Calculations on KNaMg2As2 (P4mm) with DFT (PBEsol) yield a shear modulus (Hill average) of 16.44 GPa, a Young's modulus (Hill average) of 41.88 GPa, an elastic constant C11 of 73.23 GPa, an elastic constant C12 of 7.84 GPa and an elastic constant C13 of 19.01 GPa.

With DFT (PBEsol), we obtain for Ga2ZnSiN4 (I-42m, tetragonal) a lowest optical phonon at the zone centre (negative if imaginary) of 181.1 cm⁻¹, a mean lattice thermal conductivity at 300 K of 71.03 W/(m K), a lattice thermal conductivity across the c axis at 300 K of 71.62 W/(m K), a lattice thermal conductivity along the c axis at 300 K of 69.86 W/(m K) and a mean lattice thermal conductivity at 300 K with a single isotope of each element of 76.69 W/(m K).

With DFT (PBEsol), we obtain for WRuPtPd (Pmmm) a transverse speed of sound in a polycrystal of 2.922 km/s and an elastic Debye temperature of 398.5 K.

With DFT (r2SCAN), we obtain for Ag4SiGeTe6 (Cm, monoclinic) a lowest optical phonon at the zone centre (negative if imaginary) of 23.53 cm⁻¹.

With DFT (PBEsol), we obtain for InMgZr2 (I4/mmm, tetragonal) a resistivity times mean free path, ρλ (mean over directions) of 11.60 10⁻¹⁶ Ω m², a resistivity times mean free path, ρλ (in the basal plane) of 9.332 10⁻¹⁶ Ω m², a resistivity times mean free path, ρλ (along c) of 22.55 10⁻¹⁶ Ω m², a Poisson's ratio (Hill average) of 0.314, a longitudinal speed of sound in a polycrystal of 4.671 km/s and a transverse speed of sound in a polycrystal of 2.432 km/s.

Calculations on PtNb (Pmma, orthorhombic) ([001] axis strained by +1.6%, remaining dimensions unchanged) with DFT (r2SCAN) yield a mean distance to the nearest neighbour of 2.789 Å, a shortest distance from Pt to its first shell of neighbours of 2.789 Å and a longest distance from Pt to its first shell of neighbours of 2.937 Å.

Calculations on Mo3NbTi4N4 (I4mm, tetragonal) with DFT (r2SCAN) yield a volume of 12.1 Å³/atom.

Calculations on InSc2Y3N6 (P4/mmm, tetragonal) with optB88-vdW yield a volume of 13.4 Å³/atom.

With DFT (PBEsol), we obtain for Li3NaO2 (Pn-3m, cubic) a mean electronic relative permittivity of 3.012, a long-wavelength refractive index (mean over directions) of 1.735 and a birefringence (extraordinary less ordinary index) of 0.000.

With hybrid DFT (HSE06), we obtain for AlTlHgSeTe3 (P1, triclinic) (remark: without LO-TO splitting) a top optical phonon of 344 cm-1.

With AFQMC, we obtain for Ge3Si5 (I-42m) a cohesive energy of 4.454 eV/atom.

With DFT (PBEsol), we obtain for NiTaSi (C2/m, monoclinic) a longitudinal speed of sound in a polycrystal of 5.694 km/s, a transverse speed of sound in a polycrystal of 2.953 km/s and an elastic Debye temperature of 416.4 K.

Calculations on Bi2Cd2Ra (P-3m1, trigonal) with DFT (r2SCAN) yield a lowest optical phonon at the zone centre (negative if imaginary) of 30.44 cm⁻¹.

Calculations on Zn4Cd2S3Se3 (P3m1, trigonal) (biaxial ε_∥ = +1%, (10-10) plane) with PET-OMAD-S (machine-learned potential) (remark: without LO-TO splitting) yield a top optical phonon of 315 cm-1.

When ScTe (P63/mmc) is measured, the volume is 24.71 Å³/atom (293 K, diffraction). Calculations on scandium monotelluride (P4/nmm, tetragonal) with optB88-vdW yield a volume of 25.8 Å³/atom.

With DFT (r2SCAN), we obtain for PbHgS2 (Cm, monoclinic) a lowest optical phonon at the zone centre (negative if imaginary) of 18.27 cm⁻¹.

Measurements on unstrained CuLaO3 (R-3c) find a = 5.499, c = 13.217 Å (diffraction). With DFT (r2SCAN), we obtain for rhombohedral CuLaO3 (uniaxially strained by -1.2% along [11-20]) a lattice constant a of 5.490 Å, a lattice constant c of 13.23 Å, a density of 7.287 g/cm³, a mean distance to the nearest neighbour of 2.046 Å, a shortest distance from La to its first shell of neighbours of 2.475 Å and a longest distance from La to its first shell of neighbours of 2.806 Å.

Calculations on AlCdCuS3 (Cm, monoclinic) (biaxial ε_∥ = -1%, (001) plane) with DFT (r2SCAN) yield an energy relative to the unstrained cell of 1.256 meV/atom and a mean in-plane stress, positive in tension of -0.993 GPa.

When MnPt (P4/mmm) is measured, the volume is 13.79 Å³/atom (diffraction). Calculations on MnPt (Pm-3m, cubic) with DFT (PBEsol) (remark: not the ground state) yield a volume of 14.6 Å³/atom.

Calculations on GaInS2Se (Cm, monoclinic) (biaxial ε_∥ = +2.25%, (001) plane) with r2SCAN+SOC yield a volume of 25.9 Å³/atom.

Calculations on AuAg2MgBa (Imm2, orthorhombic) with PET-MAD-S 1.6 (machine-learned potential) yield a lowest optical phonon at the zone centre (negative if imaginary) of 63.55 cm⁻¹.

Calculations on CoMnTiHf (P4mm, tetragonal) with hybrid DFT (HSE06) yield a calculated band gap of 0.00 eV.

Calculations on NbRu2Ti (Fm-3m) with hybrid DFT (HSE06) yield a calculated band gap of 0.00 eV.

Calculations on CoAlO3 (R-3) with hybrid DFT (HSE06) yield a calculated smallest direct gap of 4.459 eV.